Zn₇PbSe₇Te (P3m1, no. 156) by HSE06 hybrid DFT => calculated energy gap 1.00 eV
KCu₄S₃ (P4/mmm, no. 123), -2% biaxial strain in the (001) plane by HSE06 hybrid DFT => calculated energy gap 0.00 eV [expt.: unstrained KCu4S3 (P4/mmm): band gap 0 eV (metallic, no gap)]
MoNi3Si5 (P3m1) by r2SCAN+rVV10 => calculated energy gap 0.00 eV
InGa₃As₃Sb (P3m1, no. 156) by HSE06 hybrid DFT => calculated energy gap 0.18 eV
Fe₂Pd₇ (P3̄1m, no. 162) by OFR2 => calculated energy gap 0.00 eV
Rb3TaTe4 (I-43m), +1.2% biaxial strain in the (001) plane by HSE06 hybrid DFT => calculated energy gap 2.09 eV
TaW₂Ti₄Nb₂ (C2/m, no. 12) by HSE06 hybrid DFT => calculated energy gap 0.00 eV
W₂NbAl₅ (I4/mmm, no. 139) by HSEsol => calculated energy gap 0.00 eV
Mg₄PtRh (Cmmm, no. 65) by HSE06 hybrid DFT => calculated energy gap 0.00 eV
Y₃LuS₄Te₂ (P1̄, no. 2), P-1 order with 43% unlike pairs by r2SCANh => calculated energy gap 2.69 eV
BaCa₂ZnSi₂O₈ (P3̄m1, no. 164) by HSE06 hybrid DFT => calculated energy gap 6.36 eV
NaZnSb (P4/nmm, no. 129), +3% biaxial strain in the (001) plane by r2SCAN meta-GGA => calculated energy gap 0.00 eV